Simulation summary

As measured, TiPtGe (F-43m) has a = 5.935 Å (powder, diffraction). PBEsol gives half-Heusler TiPtGe (F-43m) a lattice parameter a of 5.918 Å, a theoretical density of 10.11 g/cc, a mean distance to the closest neighbouring atom of 2.563 Å, a shortest Pt–neighbor distance in the first coordination shell of 2.563 Å and a longest Pt–neighbour distance in the first coordination sphere of 2.563 Å.

GFN1-xTB (tight binding) predicts that trigonal TaSi₅C₆ (P31m, #157) has a bulk modulus B of 187 GPa.

In experiments on CoSi (FeSi type, P213), the formation enthalpy is -24 kcal/mol. revPBE gives cubic CoSi (F4̄3m, #216) a ΔE_f of 0.41 eV atom⁻¹.

Tersoff (force field) predicts that Ge7Si5 (P3m1) (+3% biaxial strain in the (10-10) plane) has an energy relative to the unstrained structure of 20.92 meV/atom and a mean in-plane stress σ_∥ (positive = tensile) of 4.970 GPa.

PBE+D3(BJ) predicts that rhombohedral Sb₂Te₃ (R3̄m, #166) (P = 1.5 GPa) has a lowest zone-centre optic mode frequency (negative when imaginary) of 56.05 cm^-1.

optB88-vdW gives trigonal CaGa₂H₂ (P3̄m1, #164) (lattice fixed to that of BaGa₂H₂) a DOS near E_F (about ±0.2 eV) of 0.063 states/eV per atom.

r²SCAN predicts that tetragonal BaSrTi₂O₆ (P4/mmm, #123) (biaxial ε_∥ = -1%, (110) plane) has an energy relative to the unstrained structure of 3.365 meV/atom and a mean in-plane stress σ_∥ (positive = tensile) of -4.061 GPa.

PBEsol gives TaNb3P4 (Pmm2) (+2.4% biaxial strain in the (010) plane, other dimensions held) an energy relative to the unstrained structure of 23.53 meV/atom and a mean in-plane stress σ_∥ (positive = tensile) of 9.864 GPa.

PBEsol gives InAl2N3 (Cm) (+1% biaxial strain in the (010) plane) a lattice parameter a of 17.10 Å, a b of 3.211 Å, a cell length c of 5.330 Å, a theoretical density of 4.784 g/cc, a mean distance to the closest neighbouring atom of 1.935 Å and a shortest N–neighbor distance in the first coordination shell of 1.851 Å.

LDA gives monoclinic Pb₂Sn₂S₃Se (Pm, #6) (remark: doubtful: it includes the strain energy of another functional's geometry) a ΔE_f of -0.54 eV atom⁻¹.

r²SCAN gives trigonal SnGe (P3m1, #156) (biaxial ε_∥ = +1%, (0001) plane) a lattice strain Δd/d_0 of the (0001) planes of -0.354 %.

LDA gives orthorhombic CaMgCo₂Al₈ (Cmmm, #65) a volume per atom of 16.9 Å^3/atom.

rSCAN predicts that monoclinic GaAlSb₂ (Cm, #8) has a CBM effective mass of 0.13 m_e.

r²SCAN gives InGaAlP3 (Cm) (+1.6% biaxial strain in the (100) plane, other dimensions held) (remark: doubtful) a CBM effective mass of 0.26 m_e.

GFN1-xTB (tight binding) gives a sheet of W2Se3S (+2.4% biaxial strain in its plane) (remark: doubtful) a directional harmonic mean hole mass ⟨1/m_h*⟩⁻¹ of 1.430 m_e.

GW (G0W0 from PBE) predicts that trigonal InGa₃Te₂Se₂ (P3m1, #156) (biaxial ε_∥ = -2.4%, (0001) plane) has a theoretical band gap of 1.15 eV.